Computed values

Task: estimate the GGA-PBEsol result for hexagonal Cs₃As [#185].
Answer: mean atomic volume 45.2 Å³/atom
In the lab, it shows a volume of 46.77 Å³/atom (293 K, diffraction).

Q: What does GGA-PBE give for tetragonal Tl₄CdI₆ [#128]?
A: The a is 9.486 Å and the lattice parameter c is 9.932 Å.
In experiments on Tl4CdI6 (P4/mnc), a = 9.232, c = 9.601 Å (293 K, diffraction).

Task: estimate the vdW-DF-cx result for chalcopyrite MnGeAs₂.
Answer: a 5.761 Å and lattice parameter c 10.946 Å

Task: estimate the OFR2 result for L12-ordered Fe₃Pt.
Answer: a 3.699 Å
Experimentally, it has a = 3.73 Å (L1_2, ordered, below 850 C).

Q: What does r²SCAN give for rhombohedral perovskite CsGeI₃?
A: The a is 8.443 Å and the lattice parameter c is 10.825 Å.
In experiments on CsGeI3 (R3m), a = 8.358, c = 10.61 Å (293 K, diffraction).

Q: What does BEEF-vdW give for trigonal TlAgSe₂ [#162]?
A: The a is 10.557 Å and the lattice parameter c is 7.639 Å.
Experimentally, it has a = 9.7, c = 8.25 Å (298 K).

Q: What does GGA-PBE give for tetragonal La₃Si₂ [#127]?
A: The a is 7.930 Å and the lattice parameter c is 4.446 Å.
As measured, it has a = 7.87, c = 4.5 Å.

Task: estimate the r²SCAN result for coloradoite (HgTe).
Answer: isotropic shear modulus 13.8 GPa, isotropic modulus of elasticity E 37.1 GPa, effective isotropic Poisson ratio 0.345, elastic constant C11 50.2 GPa, elastic constant C12 34.9 GPa and elastic constant C13 34.9 GPa
In experiments on HgTe (F-43m), the shear modulus is 14.6 GPa (290 K, Hill average from single-crystal stiffnesses), the Young's modulus is 39.4 GPa (290 K, Hill average from single-crystal stiffnesses), the Poisson's ratio is 0.344 (isotropic average of measured elastic constants), the C11 is 54.8 GPa (zincblende, 290 K) and the C12 is 36.6 GPa (zinc blende, 300 K).

Task: estimate the r²SCAN result for gamma-InSe [R3m].
Answer: mean atomic volume 30.7 Å³/atom

Q: What does r²SCAN give for c-BAs?
A: The computed Eg is 1.38 eV.
When it is measured, the band gap is 1.82 eV (cubic (zinc blende), single crystal, 300 K, UV-visible absorption).

Task: estimate the r2SCANh result for monoclinic Li₂In₂SiS₆ [#9] (based on the r2SCAN crystal structure).
Answer: computed Eg 3.27 eV
Experiment gives it an optical gap of 3.61 eV (at an unstated temperature).

Q: What does PBE+D3 give for hexagonal Co₂Al₅ [#194]?
A: The mean atomic volume is 13.3 Å³/atom.
Measurements on it find a volume of 13.67 Å³/atom (diffraction).

Q: What does OFR2 give for monoclinic TlAsSe₂ [#14]?
A: The a is 6.234 Å, the b-axis length is 23.624 Å, the lattice parameter c is 12.401 Å and the angle β between lattice vectors a and c is 108.62 °.

Task: estimate the DD-RSH-CAM with spin-orbit coupling result for orthorhombic BaBr₂ (at the r2SCAN+rVV10 geometry).
Answer: computed Eg 6.48 eV

Q: What does r²SCAN give for trigonal CsTa₃O₆(SeO₃)₂ [#164]?
A: The a is 5.549 Å and the lattice parameter c is 10.662 Å.
In the lab, it shows a = 5.515, c = 10.571 Å (293 K, diffraction).

Q: What does HSEsol give for millerite (NiS) [R3m]?
A: The net magnetization is 0.02 Bohr magnetons per atom.